DFT results

| crystal | space group | system | experimental value | theory | remark | result |
|---|---|---|---|---|---|---|
| In2GaSb3 | Cmc21 | - | - | PET-OMat-S+D3(BJ) (machine-learned potential) | - | formation energy from the elements -0.04 eV atom⁻¹ |
| Sc<sub>2</sub>BiFeO<sub>6</sub> | Cm | +1% biaxial strain in the (001) plane | - | GGA-PBEsol | - | V/N 17.3 Å3/atom |
| L12 Fe<sub>3</sub>Ga | - | no spin | Fe3Ga (Pm-3m): volume = 12.45 Å³/atom (diffraction) | GGA-PBE | - | V/N 11.4 Å3/atom |
| CrNi<sub>3</sub> | R-3m | - | - | GGA-PBE | - | a 2.490 Å; c-axis length 24.60 Å; ρ<sub>calc</sub> 8.601 g cm⁻³; mean nearest-neighbour distance 2.490 Å; minimum distance from Ni to its nearest neighbors 2.490 Å; distance from Ni to its farthest first-shell neighbor 2.515 Å |
| BaHfGe | P4/nmm | - | - | MACE-MPA-0 (machine-learned potential) | without LO-TO splitting | highest Γ-point phonon frequency 137 cm⁻¹ |
| tetragonal Ruddlesden-Popper Sr<sub>3</sub>Hf<sub>2</sub>O<sub>7</sub> | I4/mmm | at 4.5 GPa | - | r²SCAN | - | volumetric strain -2.795 % |
| GdIr4Cu2Zn6 | Immm | - | - | PBE+U | - | theoretical band gap on the k-point mesh, which may exceed the true gap (0 if below 0.1 eV) 0.00 eV |
| GeSb2S2Te2 | - | sheet, -1.6% biaxial strain in its plane | - | DFT-LDA | doubtful | EA 5.63 eV |
| matlockite-type SrFCl | P4/nmm | - | - | B3LYP | - | theoretical VBM–CBM gap 7.71 eV |
| In₄TeSeS₂ | #156 | +2% (0001) biaxial strain | - | PBE+D3(BJ) | - | a 4.114 Å; c-axis length 32.65 Å; ρ<sub>calc</sub> 5.065 g cm⁻³; mean nearest-neighbour distance 2.666 Å; minimum distance from In to its nearest neighbors 2.586 Å; distance from In to its farthest first-shell neighbor 2.814 Å |
| Ag<sub>2</sub>AlInTe<sub>4</sub> | I-4 | +0.8% biaxial strain in the (001) plane | - | r²SCAN | - | E<sub>strained</sub> − E<sub>unstrained</sub> 0.533 meV per atom; average in-plane stress (σ<sub>xx</sub> + σ<sub>yy</sub>)/2 (tensile > 0) 0.336 GPa |
| GeSn<sub>2</sub>N<sub>4</sub> | Pm | - | - | MACE-MPA-0 (machine-learned potential) | - | lowest zone-center optical phonon frequency (negative if imaginary) 64.29 cm⁻¹ |
| TiSnSSe<sub>3</sub> | - | 2D slab, +3% uniaxial strain along a shortest lattice vector | - | r²SCAN | - | a 3.757 Å; lattice constant b 6.411 Å; mean nearest-neighbour distance 2.544 Å; thickness excluding van der Waals radii 3.091 Å; minimum distance from S to its nearest neighbors 2.379 Å; distance from S to its farthest first-shell neighbor 2.625 Å |
| Al2 Ga1 In1 Sb4 | Amm2 | - | - | PET-MAD-S 1.6 (machine-learned potential) | - | Debye temperature Θ<sub>D</sub> from the average sound velocity 234.9 K |
| MoGeSi | Fdd2 | - | - | r²SCAN | - | average DOS within approximately ±0.2 eV of the Fermi level 0.236 states/eV per atom |
| Ag<sub>3</sub>CuCl<sub>2</sub>Br<sub>2</sub> | R-3m | - | - | GFN1-xTB (tight binding) | without LO-TO splitting | highest Γ-point phonon frequency 235 cm⁻¹ |
| FeCoNi<sub>2</sub> | Pmm2 | +2.4% biaxial strain in the (100) plane | - | MACE-MPA-0 (machine-learned potential) | - | V/N 11.4 Å3/atom |
| TiSSe | P-6m2 | P-6m2 order with 0% unlike pairs | - | GFN1-xTB (tight binding) | doubtful: it relaxed to a cell whose proportions differ from the given one's by over 8% | average DOS within approximately ±0.4 eV of the Fermi level 0.870 states/eV per atom |
| CsPbI3 | I4/mcm | - | - | rSCAN | - | conduction-band effective mass 0.19 m_e |
| SiGe<sub>3</sub> | P-4m2 | +1.2% biaxial strain in the (001) plane | - | SevenNet-l3i5 (machine-learned potential) | - | lowest zone-center optical phonon frequency (negative if imaginary) 102.2 cm⁻¹ |
| Ba2SrZr2SnO9 | P3m1 | - | - | HSE06@PBE | - | theoretical VBM–CBM gap 5.79 eV |
| InGaAlSb3 | P3m1 | - | - | DFT-LDA | doubtful: it includes the strain energy of another functional's geometry | formation energy from the elements -0.09 eV atom⁻¹ |
| PbSnSTe | C2/m | -1% uniaxial strain along [010] | - | PET-MAD-S 1.6 (machine-learned potential) | - | V/N 29.5 Å3/atom |
| Zn4Se3Te | P3m1 | - | - | r²SCAN+D3(BJ)-ATM | - | directional harmonic mean hole mass ⟨1/m<sub>h</sub>*⟩⁻¹ 0.313 m_e |